According to mBJ, As2 Cd1 Ge1 Rb1 in No. 2 has a computed offset of the smallest direct gap above E_g from the modified Becke–Johnson (mBJ) potential of 0.09 eV.
According to HSE06 with spin-orbit coupling, Ba2 Ga1 Te5 Y1 in No. 36 has a fraction of the CBM spin texture along a single axis (HSE06) of 93 %, a HSE06 spin-splitting energy ΔE at the CBM of 15 meV, an energy gap E_g from the HSE06 hybrid functional with spin–orbit interaction of 0.82 eV, a fraction of the valence-band-edge spin texture along a single axis (HSE06) of 51 %, a VBM spin splitting (HSE06) of 2 meV and a linear spin-splitting coefficient at the valence band maximum (HSE06) of 0.1421 eV Å. In the lab, it shows a band gap of 1.08 eV (powder, diffuse reflectance).